First-principles data

At the SCAN+rVV10 level, LiInO2 (I-42d) shows a mean electron effective mass of 0.33 m_e.
At the DFT-LDA level, MoNi4 (I4/m) shows a volume of 10.9 Å³/atom. When it is measured, the volume is 11.66 Å³/atom (diffraction).
According to HSE, LaHSe2 (P21/m) has a computed smallest direct gap of 2.907 eV.
According to GGA-PBEsol, LiPtIn2 (Fm-3m) has a phonon-limited resistivity at 300 K of 11.1 μΩ cm.
At the GGA-PBEsol level, MAX-phase Zr2InN shows a density of states within about 0.2 eV of the Fermi level of 0.407 states/eV per atom.
According to GGA-PBEsol, Hf4TaW3Si4 (I-42m) (-2.25% biaxial strain in the (001) plane, other dimensions held) has an energy relative to the unstrained cell of 26.41 meV/atom and a mean in-plane stress, positive in tension of -11.98 GPa.
According to GGA-PBEsol, SrBe2PAs (I4mm) (remark: without LO-TO splitting) has a highest zone-center phonon frequency of 549 cm-1.
At the optB88-vdW level, Sn4SSe2Te (R3m) (on the lattice of Ge4SSe2Te) shows a computed band gap of 0.00 eV.
According to HSE, SrZn2SiAs (I4mm) has a computed band gap of 0.00 eV.
According to GGA-PBEsol, KLaPo2 (P63/mmc) (remark: without LO-TO splitting) has a highest zone-center phonon frequency of 136 cm-1.
According to r2SCAN+D4, AlCu3 (R-3m) has a volume of 11.9 Å³/atom.
At the optB88-vdW level, Au2InAl3 (P-4m2) shows a formation energy of -0.37 eV/atom.
At the GGA-PBEsol level, KIBr2 (R-3m) shows a hole mass (harmonic mean over directions) of 1.202 m_e, an elastic constant C11 of 16.00 GPa, an elastic constant C12 of 12.69 GPa, an elastic constant C13 of 5.86 GPa and an elastic constant C33 of 14.24 GPa.
According to HISS, Hf2GaO (R3m) (on the lattice of Ti2GaO) has a computed band gap of 0.00 eV.
According to SevenNet-l3i5 (machine-learned potential), ZnAlNO (Pca21) has a bulk modulus of 158 GPa.
At the optB88-vdW level, Ba2Bi2O2S3 (C2/m) (-0.75% biaxial strain in the (100) plane) shows a volume of 25.5 Å³/atom.